DFT results

CaCu4Al8 (I4/mmm) / r2SCAN+rVV10, from the Fermi surface / mean plasma frequency: 4.50 eV
C2ClLa2 (C2/c) / r2SCAN+rVV10, from the Fermi surface / mean plasma frequency: 2.87 eV
L12 Fe3Ge / PBE, from the Fermi surface / mean plasma frequency: 3.63 eV
GaRu2V (P4/mmm) / r2SCAN, from the Fermi surface / mean plasma frequency: 1.13 eV
NbFeIr2 (P4/mmm) / r2SCAN, from the Fermi surface / mean plasma frequency: 4.81 eV
CdCu2Y2 (P4/mbm) / r2SCAN, from the Fermi surface / mean plasma frequency: 4.37 eV
1T-S2Ta / r2SCAN, from the Fermi surface / mean plasma frequency: 4.81 eV; vs experiment: S2Ta (P63/mmc): plasma energy = 2.98 eV (single crystal, in the basal plane, in-plane reflectivity)
Bi8I3Pt5 (C2/m) / r2SCAN+rVV10, from the Fermi surface / mean plasma frequency: 2.21 eV
CoPW (Pnma) / r2SCAN, from the Fermi surface / mean plasma frequency: 2.61 eV
IrLu2Mg2 (I4/mmm) / r2SCAN+rVV10, from the Fermi surface / mean plasma frequency: 4.35 eV
Br3IrY3 (P2_1/m) / r2SCAN+rVV10, from the Fermi surface / mean plasma frequency: 1.47 eV
As2BaCuTi (I-4m2) / r2SCAN, from the Fermi surface / mean plasma frequency: 2.17 eV
β-MoTe2 / r2SCAN+rVV10, from the Fermi surface / mean plasma frequency: 0.98 eV
Zr3Mo3GeP2 (P-62m) / r2SCAN, from the Fermi surface / mean plasma frequency: 2.37 eV